First-principles data

compound, space group, theory, atomic volume [Å³ per atom], measured
MnP-type RhSb, -, r2SCAN, 18.6, volume = 18.23 Å³/atom (diffraction)
Zr3Co2Zn, #123, r2SCAN, 17.2, -
Cs2LiScCl6, #166, r2SCAN, 27.8, volume = 27.66 Å³/atom (diffraction)
Ta, Im-3m, r2SCAN, 18.1, volume = 18.06 Å³/atom (diffraction)